Calculated properties

Ag3AuIn3O8 (P-1) was studied in DFT (r2SCAN), where its mean atomic volume equals 16 Å³/atom. Within DFT (r2SCAN), orthorhombic GaFe14Ti (Cmmm) is found to have a mean atomic volume of 12 Å³/atom. Within DFT (r2SCAN), orthorhombic InNi2Ca2 (Cmmm) is found to have a mean atomic volume of 21 Å³/atom. Within DFT (r2SCAN), Ca2UH8 (Immm) is found to have a mean atomic volume of 10 Å³/atom. Within DFT (r2SCAN), cubic ZnPtIrSc (F-43m) is found to have a mean atomic volume of 15 Å³/atom. cubic RuFeTi2 (Fm-3m) was studied in DFT (r2SCAN), where its mean atomic volume equals 14 Å³/atom. Within DFT (r2SCAN), Ca3Ga2Si3O12 (Ia-3d) is found to have a mean atomic volume of 11 Å³/atom. In experiments on it, the volume is 10.85 Å³/atom (diffraction). hexagonal Na2SeS (P-6m2) was studied in DFT (r2SCAN), where its mean atomic volume equals 24 Å³/atom.